DFT results

| formula | symmetry | system | theory | remark | result | observed |
|---|---|---|---|---|---|---|
| V₂AlC MAX phase | - | - | revPBE | - | modulus of elasticity in shear (isotropic) 129 GPa; aggregate Young's modulus 308 GPa; polycrystalline Poisson's ratio ν 0.191; C11 328 GPa; C12 69.3 GPa; C13 97.0 GPa | shear modulus 116 GPa (polycrystal, ultrasonic speeds of sound), Young's modulus 235 GPa, Poisson's ratio 0.2 (211 MAX phase) |
| D03 Fe₃Al | - | - | r2SCAN0 | - | formation energy per atom -0.13 eV atom⁻¹ | formation enthalpy -78 kJ/mol (assessed experimental data) |
| monoclinic Li₂WO₃(TeO₃) | No. 14 | at the r²SCAN equilibrium geometry | HISS | - | computed direct gap E_g^dir 5.56 eV | - |
| MnGeO3 | Pbca | - | BEEF-vdW | in its own antiferromagnetic order | net magnetization 0.00 μB/atom | - |
| Rb2Cu2TiS4 | P42/mcm | on the r2SCAN structure | DD-RSH-CAM with spin-orbit coupling | - | computed E_gap 3.59 eV | band gap 2.19 eV (optical absorption) |
| rhombohedral Sr₃Cr₂O₈ | No. 166 | - | DFT (PBE) | - | volume per atom 14.3 Å³ per atom | volume 13.89 Å³/atom (diffraction) |
| Cs2AgF4 | Cmce | - | r2SCAN0 | - | a-axis length 14.189 Å; lattice constant b 6.453 Å; unit cell dimension c 6.453 Å | - |
| NH4Cl | P-43m | - | DFT (PBEsol) | - | a-axis length 3.783 Å | - |
| cubic GdPd₃ | No. 221 | - | HSEsol | - | a-axis length 4.072 Å | a = 4.08 Å (diffraction) |
| Heusler Co₂TiSi | - | - | r2SCAN meta-GGA | - | volume per atom 11.6 Å³ per atom | - |
| rock-salt CaO | - | - | revPBE+D3 | - | NAC-corrected ω_max at Γ 558 cm⁻¹; long-wavelength LO phonon frequency ω_LO 558 cm⁻¹ | zone-centre LO phonon 575 cm⁻¹ (cubic, infrared reflectance) |
| pyrochlore La₂Hf₂O₇ | - | - | vdW-DF-cx | - | a-axis length 10.731 Å | a = 10.764 Å (pyrochlore, powder, calcined at 1300 °C, synchrotron XRD) |